Computed values

Formula & Symmetry & Case & Method & Maximum spin magnetic moment on a single atom [μ_B] & experimental value \\
\hline
Si$_2$GeN$_4$ & P2$_1$/m & C substituting for N (site 2 of 4), 1-in-16 replacement & LDA & 0.508 & - \\
ilmenite CoTiO$_3$ & - & - & PBE & 2.446 & ordered moment = 3.08 μB (for Co, at 1.5 K, by neutron diffraction, on a powder) \\